Crystal & Space group & Case & experiment & Theory & Remark & Result \\
\hline
cubic rubidium trifluoromanganate & - & -1% isotropic strain within the (001) plane & - & GGA-PBEsol & doubtful & harmonic mean of the directional hole effective masses 2.792 m0 \\
BiSbS₃ & Immm, #71 & - & - & r²SCAN+D3(BJ) & - & a 4.379 Å; b 5.123 Å; c lattice constant 21.89 Å; density 5.775 g/cm3; nearest-neighbor distance averaged over all atoms 2.644 Å; minimum first-shell distance around S 2.561 Å \\
zinc-blende cadmium monoxide & - & - & CdO (rocksalt, Fm-3m): highest zone-centre phonon = 262 cm⁻¹ (infrared measurements) & r²SCAN & without LO-TO splitting & highest optical phonon frequency at Γ 343 1/cm \\
FeBi₂SnO₆ & Cm, #8 & - & - & BLYP & not the ground state; doubtful: it includes the strain energy of another functional's geometry & formation energy -1.2 eV/atom \\
ilmenite-type lithium metatantalate & - & - & LiTaO3 (rhombohedral, R3c): formation enthalpy = -1416 kJ/mol (powder, 298 K, oxide melt solution calorimetry with thermochemical cycle) & r²SCAN & - & formation energy -2.9 eV/atom \\
FeCoPtNi & Pmmm, #47 & - & - & PET-OMat-S (machine-learned potential) & - & lowest q = 0 optical phonon frequency ν_opt (minus sign if imaginary) 129.4 1/cm \\
InY₃Al₂N₆ & Cm, #8 & - & - & GGA-PBEsol & - & density 5.040 g/cm3; nearest-neighbor distance averaged over all atoms 2.059 Å; a 11.83 Å; b 3.565 Å; c lattice constant 8.132 Å; angle β between the conventional lattice vectors a and c 93.32 deg \\
MoAs₂ (molybdenum diarsenide) & I4/mmm, #139 & - & MoAs2 (C2/m): band gap = 0 eV (a metal, no gap) & LDA (VWN)+SOC & - & theoretical E_gap 0.0 eV \\
FeTeSe & Pmn2₁, #31 & - & - & HSE & - & theoretical direct band gap 1.718 eV \\
fluorite-type cobalt disilicide & - & - & - & r²SCAN & - & D(EF) 0.321 states/eV per atom; average Fermi velocity 7.950 10⁵ m/s \\
defect chalcopyrite mercury gallium sulfide & - & - & smallest direct gap = 2.84 eV & r²SCAN & - & theoretical direct band gap 1.891 eV \\
TiSiC2 & P3m1 & - & - & GGA-PBE & without LO-TO splitting & highest optical phonon frequency at Γ 807 1/cm \\
Mg₃Zn₂O₅ & R3̄m, #166 & - & - & GGA-PBE & - & harmonic mean of the directional hole effective masses 1.191 m0 \\
Na6Cl5I & Cmmm & - & - & GGA-PBEsol & doubtful & harmonic mean of the directional hole effective masses 1.302 m0 \\
AgBaGaF6 & P312 & - & - & GGA-PBE & - & K0 50 GPa \\
MgHgSeTe & R3m & - & - & GGA-PBE & doubtful: the gap is so narrow that the bands may be inverted & harmonic mean of the directional hole effective masses 0.096 m0 \\
PdCo₃ & Cmmm, #65 & - & - & GGA-PBE & - & net magnetic moment μ 1.4 μB per atom \\
Hg₂MgSeTe₂ & Imm2, #44 & - & - & GGA-PBE & - & cell volume per atom 34 Å^3/atom \\
half-Heusler LiMgP & - & - & optical gap = 2.43 eV (taken as a direct gap, at an unstated temperature) & GGA-PBEsol & - & theoretical E_gap 1.4 eV \\
L10 PdFe & - & spin-restricted & - & SCAN & - & DOS near EF (about ±0.4 eV) 1.955 states/eV per atom \\
ZrN (zirconium(III) nitride) & P6₃/mmc, #194 & -3% [11̄00] uniaxial strain, lateral dimensions fixed & - & r²SCAN & - & lowest q = 0 optical phonon frequency ν_opt (minus sign if imaginary) 181.3 1/cm \\
Mg₂HgSeTe₂ & I4̄m2, #119 & lattice fixed to that of Cd₂HgSeTe₂ & - & PET-OMAD-S (machine-learned potential) & without LO-TO splitting & highest optical phonon frequency at Γ 266 1/cm \\
GeSi₁₁ & Cm, #8 & -0.8% isotropic strain within the (001) plane & - & GFN1-xTB (tight binding) & - & theoretical direct band gap 0.634 eV \\
Ba₂ZrSnO₆ & Fm3̄m, #225 & under uniaxial strain of +1.5% in the [111] direction & - & RPBE & doubtful & harmonic mean of the directional hole effective masses 1.202 m0 \\